{"compound": "tetragonal ordered PbZr0.5Ti0.5O3", "space_group": "P4/mmm, No. 123", "method": "PBEsol", "computed band gap [eV]": 1.65}
{"compound": "orthorhombic AuCuSn8", "space_group": "C222, No. 21", "system": "under uniaxial strain of +1% in the [100] direction", "method": "PBEsol", "lattice constant a [Å]": 6.500, "lattice constant b [Å]": 11.54, "lattice constant c [Å]": 6.438, "density [g/cm³]": 8.320, "mean distance to the nearest neighbour [Å]": 2.774, "shortest distance from Au to its first shell of neighbours [Å]": 2.855}
{"compound": "TiIr3Si3Ge", "space_group": "Pm", "method": "SevenNet-0 (machine-learned potential)", "remark": "doubtful: it relaxed to a cell whose proportions differ from the given one's by over 8%", "bulk modulus [GPa]": 104}
{"compound": "MgGe2PbO5", "space_group": "P3m1", "method": "rVV10", "lattice constant a [Å]": 3.359, "lattice constant c [Å]": 13.91, "density [g/cm³]": 5.579, "mean distance to the nearest neighbour [Å]": 2.121, "shortest distance from Mg to its first shell of neighbours [Å]": 1.939, "longest distance from Mg to its first shell of neighbours [Å]": 1.939}
{"compound": "monoclinic Na2BeSiO4", "space_group": "Pc, No. 7", "method": "MACE-MPA-0 (machine-learned potential)", "bulk modulus [GPa]": 89}
{"compound": "trigonal YAlBN3", "space_group": "P3m1, No. 156", "method": "PBE", "mean electron mass [m_e]": 0.28}
{"compound": "corundum-type Rh2O3", "system": "at 1.5 GPa", "method": "r2SCAN", "volume [Å³/atom]": 10.6}
{"compound": "BaPb3Al2Nb2O12", "space_group": "I4mm", "method": "PBEsol", "energy of formation [eV/atom]": -2.41}
{"compound": "monoclinic In2GeSiO7", "space_group": "Cm, No. 8", "system": "+1.6% biaxial strain in (100), no Poisson relaxation", "method": "PBEsol", "energy relative to the unstrained cell [meV/atom]": 5.338, "mean in-plane stress, positive in tension [GPa]": 4.629}
{"compound": "tetragonal AlBN2", "space_group": "P-4m2, No. 115", "system": "under biaxial strain of -1% in the (110) plane", "method": "PBEsol", "lattice constant a [Å]": 2.795, "lattice constant c [Å]": 4.085, "density [g/cm³]": 3.426, "mean distance to the nearest neighbour [Å]": 1.687, "shortest distance from B to its first shell of neighbours [Å]": 1.638, "longest distance from B to its first shell of neighbours [Å]": 1.638}
{"compound": "TiCrCo2Sb2", "space_group": "R3m", "system": "+0.5% uniaxial strain along [11-20]", "method": "vdW-DF", "net moment [μB/atom]": 0.33}
{"compound": "PtCoOSe", "space_group": "R3m", "method": "vdW-DF-C09", "remark": "without LO-TO splitting", "top optical phonon [cm-1]": 618}
{"compound": "rhombohedral ScIn2GaO6", "space_group": "R3, No. 146", "method": "PBE", "mean electron mass [m_e]": 0.28}
{"compound": "monoclinic ordered Ga0.5Al0.5As0.875Sb0.125", "space_group": "Pm, No. 6", "system": "under uniaxial strain of -2% in the [001] direction", "method": "PBEsol", "longest distance from As to its first shell of neighbours [Å]": 2.479, "mean transverse strain [%]": 0.439}
{"compound": "SrFe2HfO6", "space_group": "R3", "system": "+3% biaxial strain in the (0001) plane", "method": "optB88-vdW", "hole mass (harmonic mean over directions) [m_e]": 3.285, "largest spin moment on one atom [μB]": 3.763}
{"compound": "monoclinic ordered Mg0.25Hg0.75S", "space_group": "Pm, No. 6", "method": "MACE-MPA-0 (machine-learned potential)", "volume [Å³/atom]": 26.1}
{"compound": "ε-TaN", "space_group": "P-62m, No. 189", "experimental value": "TaN (phase not stated): formation enthalpy -58.2 kcal/mol (298 K)", "method": "PBEsol", "energy of formation [eV/atom]": -1.37}
{"compound": "cubic ordered Sn0.375Si0.125Ge0.5", "space_group": "P-43m, No. 215", "system": "under biaxial strain of +1.2% in the (001) plane", "method": "PBEsol", "density [g/cm³]": 5.215, "mean distance to the nearest neighbour [Å]": 2.529, "shortest distance from Si to its first shell of neighbours [Å]": 2.461, "longest distance from Si to its first shell of neighbours [Å]": 2.461, "strain normal to the (001) plane [%]": -1.070}
{"compound": "bcc Sb", "experimental value": "Sb (R-3m): volume 30.20 Å³/atom (diffraction)", "method": "SevenNet-l3i5 (machine-learned potential)", "volume [Å³/atom]": 27.4}
{"compound": "trigonal ScGa2Al3N6", "space_group": "P3m1, No. 156", "method": "MACE-MPA-0 (machine-learned potential)", "remark": "without LO-TO splitting", "top optical phonon [cm-1]": 775}
{"compound": "monoclinic ordered Sn0.4Si0.6", "space_group": "Cm, No. 8", "method": "PBE", "volume [Å³/atom]": 26.4}
{"compound": "trigonal Mg2FeClBr5", "space_group": "P3m1, No. 156", "method": "rev-vdW-DF2+U", "computed band gap [eV]": 0.00}
{"compound": "trigonal ordered WS1.25Se0.75", "space_group": "P3m1, No. 156", "method": "PBE+D3(BJ)", "lattice constant a [Å]": 3.199, "lattice constant c [Å]": 24.76, "density [g/cm³]": 8.571, "mean distance to the nearest neighbour [Å]": 2.451}
{"compound": "monoclinic HfSn3O8", "space_group": "P2/m, No. 10", "system": "under biaxial strain of +2.4% in the (001) plane", "method": "PBE", "hole mass (harmonic mean over directions) [m_e]": 2.135, "energy relative to the unstrained cell [meV/atom]": 11.21, "mean in-plane stress, positive in tension [GPa]": 5.800}